crystal; space group; case; experimental value; theory; remark; result
Sb2Se2Te; C2/m; -; -; PBE+D3(BJ); -; computed bandgap 0.2 eV
Mg2CdZnO4; R3m; -; -; LDA+U; -; reciprocal of the direction-averaged inverse hole effective mass 1.160 m_e
Sr2HfSnO6; I4/m; (100) surface, 11.4 Å film; -; DFT-PBEsol; -; surface energy γ 1.3 J/m2
A15 Ti3Ir; Pm-3n; -; -; DFT-PBEsol; -; DOS near EF (about ±0.4 eV) 1.334 states/eV per atom
In4Te2SeS; Pm; two-dimensional (2D) nanosheet, 2 ML; -; PBE+D3(BJ); -; cleavage energy Ecl 0.3 J/m2
BaSnS2; P21/c; (010)-oriented surface, film thickness 5.9 Å; -; DFT (LDA); -; "average distance from each atom to its closest neighbor 2.650 Å; extent of the slab's atomic coordinates along the surface normal 3.061 Å; min. internuclear distance 2.515 Å"
Y2Sc2AlInN6; C2; -; -; DFT-PBEsol; -; "reciprocal of the direction-averaged inverse hole effective mass 0.939 m_e; YScInN3–YScAlN3 mixing energy (Imm2 endmembers as reference) 3.906 meV per atom"
TaTiRu2; P4/mmm; (110)-oriented surface, film thickness 8.8 Å; -; DFT-r2SCAN; doubtful: it includes the strain energy of another functional's geometry; surface energy γ 2.4 J/m2
ZrTaIr2Si2; Pmn21; -; -; DFT-PBE; -; E_f -1.0 eV atom⁻¹
Zn5S2Se2Te; R3m; (11-20) surface, 6.1 Å film; -; MACE-MPA-0 (machine-learned potential); -; surface energy γ 0.3 J/m2
Hf2ZrS6; C2/m; two-dimensional (2D) nanosheet, layer number N = 1; -; optB88-vdW; -; reciprocal of the direction-averaged inverse hole effective mass 0.261 m_e
Sn2GeSiO8; C2; point defect Si_{Sn} (q = 0), 24-atom simulation cell, with respect to the elemental phases; -; WC; doubtful: it includes the strain energy of another functional's geometry; ΔEf -4.0 eV
face-centered cubic palladium; -; point defect Pd_{i} (q = 0), 27-site supercell; -; DFT-r2SCAN; doubtful; DOS near EF (about ±0.4 eV) 1.449 states/eV per atom
boron nitride; Fmm2; two-dimensional (2D) nanosheet, 4 ML; BN (hexagonal layered, P63/mmc): smallest direct gap = 6.36 eV (film, 300 K, photocurrent excitation spectroscopy); r2SCAN+rVV10; -; computed min. direct gap 4.662 eV
wurtzite ZnSe; P63mc; -; band gap = 2.8 eV (wurtzite, 300 K, direct); HSE06+D3(BJ); -; computed bandgap 2.6 eV
Ge5SSe2Te2; R3m; (11-20) surface, 8.0 Å film; -; SevenNet-0 (machine-learned potential); -; surface energy γ 0.1 J/m2